Calculated properties

1. bismuth tantalum oxide (BiTaO4) (Pnc2): r²SCAN shifted to the HSE06 gap + SOC direct absorption edge (α = 1 μm⁻¹) 4.05 eV, computed absorption onset energy minus bandgap 0.08 eV, direct absorption edge (α = 10 μm⁻¹) 4.24 eV, α_dir(589 nm) 0.00 per μm, ideal solar cell efficiency η (thickness L = 0.5 μm, direct absorption) 0.0 %
2. Fe2IrGa (P4/mmm): r²SCAN Fe 3d projected DOS at the Fermi level (states/eV per Fe atom) 0.50, Ir 5d projected DOS at the Fermi level (states/eV per Ir atom) 0.49, Ga 4s projected DOS at the Fermi level (states/eV per Ga atom) 0.072, Ga 4p projected DOS at the Fermi level (states/eV per Ga atom) 0.14
3. hexagonal Ge2Sb2Te5: r²SCAN+rVV10 Pugh's ductility index (B/G) 1.40, longitudinal sound velocity 3.37 km s⁻¹, transverse elastic wave velocity vt 2.04 km s⁻¹, average sound speed v_avg 2.25 km s⁻¹, ΘD 216 K, κph,min 0.43 W/m-K; vs lab value: Ge2Sb2Te5 (P-3m1): longitudinal speed of sound 3.3 km/s (film)
4. Cs3 O12 S3 Yb1 (Cc): r²SCAN formation energy -2.12 eV/atom
5. In2 O5 P1 (P-1): HSE computed lowest direct bandgap 3.59 eV, bandgap calculated with spin–orbit coupling (SOC) 3.35 eV
6. Fe1 O4 Se1 (Pnma): HSE maximum magnitude of the atomic-sphere moment μ(Fe) 3.44 μB
7. calcium cerium arsenide (CaCeAs2) (R-3m): r²SCAN+rVV10 average Bader volume per Ca atom 14.4 Å3, average Bader volume per Ce atom 20.4 Å3, average Bader volume per As atom 35.1 Å3
8. NiSe2O5 (Pbcn): r²SCAN+U density of states effective mass for electrons 1.2 m_0, effective DOS Nc (T = 300 K) 3.4e+19 per cm³, CB1–CB2 separation within the CBM spin channel 0.28 eV, hole effective mass mp* 1.3 m_0, m*_DOS,h 1.5 m_0, effective density of states in the valence band at 300 K 4.7e+19 per cm³
9. calcium osmium nitride (Ca3OsN3) (Cmcm): r²SCAN absolute value of the spin moment μS at the Os site (SOC included) 0.27 μB
10. Ni4Rh3Ir (C2/m): r²SCAN m(Ir) 0.81 μB
11. LuTi2Ga4 intermetallic (I4/mmm): r²SCAN Lu 5d projected DOS at the Fermi level (states/eV per Lu atom) 0.43, Lu 4f projected DOS at the Fermi level (states/eV per Lu atom) 0.003, Ti 3d projected DOS at the Fermi level (states/eV per Ti atom) 1.05, Ga 4s projected DOS at the Fermi level (states/eV per Ga atom) 0.016, Ga 4p projected DOS at the Fermi level (states/eV per Ga atom) 0.18
12. quadruple perovskite Cu3CdFe4O12: r²SCAN+U D(EF) 0.093 per eV per atom